DFT results

## SiO2 (space group C2221)
HSE06 results
calculated smallest direct gap: 7.492 eV
measured: SiO2 (P42/mnm): optical gap = 8.75 eV (single crystal, 290 K, optical absorption threshold)

## fluorite-type PtSn₂
HSE03 results
remark: without LO-TO splitting
ω_max(Γ): 144 1/cm

## rhombohedral PbSi₆C₂Ge₅ (space group R3m, no. 160)
MACE-MPA-0 (machine-learned potential) results
E_f: 0.3 eV/atom

## RhCu2In (space group I-4m2)
PBEsol results
remark: without LO-TO splitting
ω_max(Γ): 226 1/cm

## orthorhombic Hf₂B₃C (space group Imm2, no. 44)
r²SCAN-L results
mean atomic volume: 10 Å3/atom

## monoclinic GaAlNP (space group Cc, no. 9)
PBEsol results
softest optical mode frequency at q = 0 (negative if unstable): 138.3 1/cm
direction-averaged optical dielectric constant: 8.366
long-wavelength index of refraction (isotropic average): 2.892

## hexagonal ZrNbRuC (space group P6₃mc, no. 186)
PBEsol results
softest optical mode frequency at q = 0 (negative if unstable): 49.96 1/cm
basal-plane resistivity due to electron-phonon scattering at 300 K: 55.05 μΩ-cm
phonon-induced electrical resistivity in the c direction at 300 K: 83.83 μΩ-cm
electron-phonon coupling strength λ: 0.916
average distance an electron travels between collisions at 300 K: 2.679 nm

## hexagonal YAuSi (space group P6̄m2, no. 187)
r2SCAN results
remark: doubtful: it relaxed to a cell whose proportions differ from the given one's by over 8%
Debye temperature from elastic constants: 296.0 K

## tetragonal PdAu₃ (space group I4/mmm, no. 139)
HSE06 results
remark: doubtful: it includes the strain energy of another functional's geometry
E_f: -0.1 eV/atom
measured: PdAu3 (alloy, Fm-3m): formation enthalpy = -32 kJ/mol (298 K, direct reaction calorimetry)

## cubic Mg₂Sc₆O (space group Fm3̄m, no. 225)
r²SCAN+rVV10 results
electronic DOS in a window of about ±0.2 eV centered on the Fermi energy: 0.930 states/eV per atom

## cubic PdSb₂ (palladium diantimonide) (space group Fm3̄m, no. 225)
PBEsol results
mean atomic volume: 23 Å3/atom
measured: PdSb2 (Pa-3): volume = 22.45 Å³/atom (diffraction)

## rhombohedral EuIrGe₂ (space group R3̄m, no. 166)
HSE06 results
remark: doubtful: differences from other cells or methods may come from unequal k-meshes, smearings or other settings; without LO-TO splitting
ω_max(Γ): 207 1/cm

## monoclinic Mg₃Cd₃HfO₈ (space group C2/m, no. 12)
r²SCAN+D3(BJ) results
effective mass of electrons: 0.28 m₀

## rhombohedral SrMg₂As₂O₈ (space group R3̄, no. 148)
PBEsol results
effective mass of electrons: 0.41 m₀

## orthorhombic Cs₂Pb₂I₄ClBr (space group Amm2, no. 38)
r2SCAN results
directional harmonic mean hole mass ⟨1/m_h*⟩⁻¹: 0.224 m₀
highest zone-center phonon frequency of the computed cell: 183.8 1/cm

## Sc5In3N8 (space group R-3m)
PET-MAD-S 1.6 (machine-learned potential) results
mean atomic volume: 12 Å3/atom